Within DFT-r2SCAN, orthorhombic BaAgGa3 [No. 42] is found to have a volume of 23.0 Å³ per atom.

Within DFT (LDA), trigonal CsHgInBr6 [No. 149] is found to have a volume of 37.1 Å³ per atom.

GaAlN2 [P4/nmm] (at 5 GPa) was studied in SG4, where its volume equals 8.7 Å³ per atom.

Within HISS, tetragonal Cu2ZnSnSe4 [No. 121] (-1.6% strain applied along the [110] axis) is found to have a volume of 22.9 Å³ per atom. In experiments on unstrained Cu2ZnSnSe4 (I-42m), the volume is 22.93 Å³/atom (diffraction).

Within PET-MAD-S 1.6 (machine-learned potential), trigonal TlPbGaH6 [No. 156] is found to have a volume of 14.2 Å³ per atom.

Within PET-OMat-S (machine-learned potential), hexagonal ZrPtGe [No. 187] is found to have a volume of 17.5 Å³ per atom. In the lab, ZrPtGe (Pnma) shows a volume of 16.91 Å³/atom (295 K, diffraction).

hexagonal Nb4ZnGaC2 [No. 187] was studied in DFT-r2SCAN, where its volume equals 14.5 Å³ per atom.

Within GFN1-xTB (tight binding), rhombohedral ordered InAs0.8Sb0.2 [No. 160] (under 0.5 GPa pressure) is found to have a volume of 29.1 Å³ per atom.

Within rev-vdW-DF2, rhombohedral Hf2Mo3Pt [No. 166] is found to have a volume of 17.6 Å³ per atom.

Within r2SCAN+SOC, tetragonal PtZnAg2 [No. 99] is found to have a volume of 15.7 Å³ per atom.

orthorhombic YNaSTe [No. 65] was studied in r2SCAN-L, where its volume equals 26.1 Å³ per atom.

Within PET-MAD-S 1.6 (machine-learned potential), KRbAgRhF6 [F-43m] is found to have a volume of 16.2 Å³ per atom.